DFT results

revPBE gives 2H-copper indium oxide (P6_3/mmc) a calculated smallest direct gap of 0.752 eV.

PBE gives La2Si2O7 (Fd-3m) a calculated smallest direct gap of 3.781 eV.

GFN1-xTB (tight binding) gives trigonal Mo4SSe7 (P3m1) (biaxial ε_∥ = +0.5%, (0001) plane) (remark: doubtful: it relaxed to a cell whose proportions differ from the given one's by over 8%) a calculated smallest direct gap of 0.625 eV.

r2SCAN predicts that monoclinic Mg2CdGe3O6 (Cm) (at 6 GPa) has a calculated smallest direct gap of 1.214 eV.

HSE06 predicts that trigonal W2SeTe3 (P3m1) (at 6 GPa) has a calculated smallest direct gap of 1.289 eV.

HSE06+D3(BJ)-ATM gives zinc-blende germanium carbide (F-43m) (+3.6% [111] uniaxial strain, lateral dimensions fixed) a calculated smallest direct gap of 3.677 eV.

optB88-vdW predicts that Sc5GaN6 (P2/m) (on the lattice of Sc5InN6) has a calculated smallest direct gap of 0.404 eV.

HSEsol gives tetragonal HfZrSe4 (I-4m2) ([001] axis strained uniaxially by -3%) a calculated smallest direct gap of 0.351 eV.

PBEsol gives rhombohedral Li2TaNbO6 (R3) ([0001] axis strained uniaxially by -0.8%) a calculated smallest direct gap of 3.425 eV.

HSE06@PBE predicts that tetragonal MoWO6 (P4mm) ([100] axis strained uniaxially by -1.5%) has a calculated smallest direct gap of 1.805 eV.

TPSS predicts that trigonal MgZn2Se3 (P3m1) has a calculated smallest direct gap of 1.647 eV.

HSE06@PBE predicts that monoclinic Si5Ge7 (Cm) (at 3 GPa) has a calculated smallest direct gap of 0.782 eV.

HSE06@PBE predicts that tetragonal sodium borohydride (P4_2/nmc) has a calculated smallest direct gap of 7.450 eV.

PBE0@PBE gives In3GaSe4 (P3m1) (+1% uniaxial strain along [0001], other dimensions held) a calculated smallest direct gap of 1.684 eV.

PBE predicts that Cd3In2SnO8 (Cm) (+1.6% biaxial strain in the (010) plane) has a calculated smallest direct gap of 0.321 eV.

HSE06 predicts that hexagonal Y2OTe2 (P-6m2) ([0001] axis strained uniaxially by +1%) has a calculated smallest direct gap of 1.494 eV.

PBE0 predicts that zinc-blende cadmium selenide (F-43m) ([110] axis strained uniaxially by -0.5%) has a calculated smallest direct gap of 2.029 eV. When unstrained CdSe (sphalerite, F-43m) is measured, the band gap is 1.7 eV (300 K, direct).

HSE03 predicts that monoclinic Pb3S2Se (C2/m) (+4.5% [001]/[010] shear strain) has a calculated smallest direct gap of 0.766 eV.

PBE predicts that monoclinic La2LuAlO6 (C2/m) has a calculated smallest direct gap of 3.951 eV.

PBEsol gives trigonal Cd2MgSe3 (P3m1) ([1-100] axis strained uniaxially by +1.5%) a calculated smallest direct gap of 0.905 eV.

PBE+D3(BJ) predicts that monoclinic titanium trisulfide (P2_1/m) has a calculated smallest direct gap of 0.301 eV. In experiments on it, the optical gap is 1.0 eV (rounded literature value).

HSE06@PBE predicts that an ultrathin sheet of PbSn3O4 has a calculated smallest direct gap of 3.650 eV.

GW (G0W0@PBE) gives zinc-blende indium phosphide a calculated smallest direct gap of 1.024 eV. When InP (F-43m) is measured, the band gap is 1.34 eV (cubic, 293 K).

PBE0 predicts that rhombohedral NaLiNb2O6 (R3) (+0.75% [0001]/[11-20] shear strain) has a calculated smallest direct gap of 5.341 eV.

rev-vdW-DF2 gives BaMg2Sb2 (P-3m1) a calculated smallest direct gap of 1.250 eV.

PBE predicts that BaSrTi2O6 (Amm2) (+3% biaxial strain in the (001) plane) has a calculated smallest direct gap of 1.847 eV. When BaSrTi2O6 (alloy, Pm-3m) is measured, the smallest direct gap is 3.96 eV (film, optical transmittance).

PBEsol predicts that an ultrathin sheet of MgZnCl4 has a calculated smallest direct gap of 4.507 eV.

HSE06@PBE gives 3R-MoS2 (R3m) a calculated smallest direct gap of 2.334 eV.

GW (G0W0@PBEsol) gives LaYAl2O6 (R32) (+2.4% biaxial strain in the (0001) plane) a calculated smallest direct gap of 6.901 eV.

HSE06@PBE predicts that an ultrathin sheet of Zr3Cl4F2 (+1.5% in-plane uniaxial strain perpendicular to the shortest lattice vector, other dimensions fixed) has a calculated smallest direct gap of 1.863 eV.

HSE03 predicts that tetragonal AlH2F (P4/mmm) (using the GaH2F cell parameters) has a calculated smallest direct gap of 4.784 eV.

PBEsol gives alpha-bismuth oxide a calculated smallest direct gap of 2.346 eV. When Bi2O3 (β, tetragonal, P-421c) is measured, the band gap is 2.58 eV.